Calculated properties

W4V3 (R-3m) by GGA-PBEsol => bulk modulus 270 GPa
Ti6RhCu (I4/mmm) by PET-MAD-S 1.6 (machine-learned potential) => shear modulus (Hill average) 48.86 GPa, Young's modulus (Hill average) 129.0 GPa, elastic constant C11 180.4 GPa, elastic constant C12 89.45 GPa, elastic constant C13 104.0 GPa, elastic constant C33 129.9 GPa
Ti7GaN2 (Fm-3m) by HSE => formation energy -0.92 eV per atom
Sn2SeTe (P4/mmm) by r²SCAN => volume 29.9 Å³ per atom
Na2MnSnSe4 (I-4) by DD-PBE0 => largest spin moment on one atom 4.320 μB, median energy of the optical transitions 5.572 eV
La2TbAg (I4/mmm) by r²SCAN => net magnetic moment 1.68 μB per atom
Ba2PbMnO6 (P-3m1), spins up-up-down by optPBE-vdW => net magnetic moment 0.10 μB per atom
KAlSe2 (I-42d), at 6 GPa by GLLB-SC => calculated band gap 4.95 eV
GeSi13 (Cm) by r²SCAN => hole mass (harmonic mean over directions) 0.213 m_e
Mn2S3 (R-3c) by r²SCAN+SOC => net magnetic moment 0.00 μB per atom
orthorhombic WP2, +1.2% shear strain between [100] and [001] by HSE => density of states within about 0.2 eV of the Fermi level 0.120 states/eV per atom
Ba2AuNiSb2 (P-6m2) by r²SCAN => lowest optical phonon at the zone centre (negative if imaginary) 41.55 cm⁻¹
Mg2Hg5Se2Te5 (R3m) by PET-OMat-S (machine-learned potential) => elastic constant C44 12.69 GPa, Poisson's ratio (Hill average) 0.321, longitudinal speed of sound in a polycrystal 2.899 km/s, transverse speed of sound in a polycrystal 1.490 km/s, elastic Debye temperature 153.1 K
Cr2ZrTi2CO4 (Imm2) by r²SCAN (remark: doubtful) => calculated band gap 0.00 eV
Fe2As2O7 (P21/c), on the lattice of Fe2P2O7 by DFT-LDA => density of states within about 0.4 eV of the Fermi level 0.595 states/eV per atom, spin polarisation near the Fermi level -97.53 %, largest spin moment on one atom 3.466 μB
Hf3TiRh4Si4 (Cc) by r²SCAN => volume 15.3 Å³ per atom
PdNiSn (P4/nmm) by HSE (remark: doubtful: it includes the strain energy of another functional's geometry) => formation energy -0.44 eV per atom
TiSn2NbSe8 (P3m1), on the lattice of TiSn2NbS8 by optB88-vdW => density of states within about 0.4 eV of the Fermi level 0.335 states/eV per atom
c-BN, +1% biaxial strain in the (111) plane by GFN1-xTB (tight binding) => energy relative to the unstrained cell 3.765 meV/atom, mean in-plane stress, positive in tension 10.00 GPa
Fe3Ir (P63/mmc), +3% biaxial strain in the (0001) plane, other dimensions held by MACE-MPA-0 (machine-learned potential) => energy relative to the unstrained cell 12.94 meV/atom, mean in-plane stress, positive in tension 5.698 GPa
Al2B3As3Sb2 (Imm2), +2% uniaxial strain along [010] by r²SCAN => lattice constant a 3.696 Å, lattice constant b 3.834 Å, lattice constant c 27.40 Å, density 4.745 g/cm³, mean distance to the nearest neighbour 2.252 Å, shortest distance from Al to its first shell of neighbours 2.421 Å
Rh5Ni (P4/mmm) by PBEsol+DMFT => largest lasting moment of a d shell in the paramagnet 0.223 μB, largest instantaneous moment of a d shell 1.323 μB, mass enhancement of the quasiparticles 1.346
SrRu2S6 (P-31m) by LAK => volume 19.9 Å³ per atom
RbF5 (I41/amd), on the lattice of KF5 by HLE17 (remark: doubtful) => hole mass (harmonic mean over directions) 0.490 m_e
Ti2Rh2GaAl (P-6m2) by HSE => lowest optical phonon at the zone centre (negative if imaginary) 55.33 cm⁻¹
C6H4S4 (P-1), at 1 GPa by MGGAC (remark: doubtful) => mean electron effective mass 2.35 electron masses
HfTi2S4Se2 (P-3m1) by r²SCAN+D3(BJ) => density 4.902 g/cm³, mean distance to the nearest neighbour 2.485 Å, lattice constant a 3.529 Å, lattice constant c 17.60 Å, mean distance from the Ti site to its 6 nearest neighbours 2.495 Å
CdHg4Te5 (I-4) by Stillinger-Weber (force field) (remark: without LO-TO splitting) => highest zone-center phonon frequency 186 cm⁻¹ [measured: Hg0.8Cd0.2Te (alloy, F-43m): highest zone-centre phonon = 151.5 cm⁻¹ (film, 300 K, far-infrared reflectivity)]
CaAuGa6 (P4/mmm) by MACE-MPA-0 (machine-learned potential) => elastic constant C44 24.57 GPa, Poisson's ratio (Hill average) 0.347, longitudinal speed of sound in a polycrystal 3.433 km/s, transverse speed of sound in a polycrystal 1.662 km/s, elastic Debye temperature 203.2 K
Ni7Pt2 (P-62m) by HSE (remark: doubtful: the cell isn't fully relaxed) => formation energy -0.10 eV per atom
CuSnGeO5 (C2/c) by r²SCAN => calculated band gap 1.24 eV
Li2ZnTi3O8 (P213), +1.6% biaxial strain in the (001) plane by rigid-ion Morse (force field) => energy relative to the unstrained cell 2.884 meV/atom, mean in-plane stress, positive in tension 2.658 GPa